First-principles data

t-zirconia, (100) surface, 14.3-Å-thick slab
functional: HSE06@PBE
remark: doubtful: the cells may differ in a second way, such as a distortion that only some of them made, so their differences needn't come from the stated change
computed Eg (direct): 5.477 eV
experiment: ZrO2 (tetragonal, P42/nmc): smallest direct gap 5.87 eV (film, nanostructure, 5 nm layers in Al2O3 nanolaminate, Al2O3 absorption subtracted, optical transmission and reflection)

zinc-blende GaSb (F-43m), (110) surface, 8.6 Å film
functional: DFT-PBEsol
computed Eg (direct): 0.998 eV
experiment: bulk GaSb (F-43m): band gap 0.8 eV (80 K, optical absorption edge)